formula	space group	system	functional	DFT-PBE energy gap Eg [eV]	measured
OsO2	I4/m	compare: structure	GGA-PBE	0.17	-
orthorhombic PdBi2	Pnnm	compare: structure	GGA-PBE	0.00	PdBi2 (C2/m): band gap 0 eV (a metal, no gap)